At the DFT-PBE level, LiAg (space group P4/nmm, #129) (superlattice with 2/2 periodicity) shows a mean atomic volume of 17.1 Å³/atom. Experimentally, LiAg (Pm-3m) has a volume of 15.90 Å³/atom (diffraction).
At the DFT-PBEsol level, AlB2-type NbB2 (space group P6/mmm, #191) ((11-20)-plane biaxial strain: -1%) shows a mean atomic volume of 9.0 Å³/atom.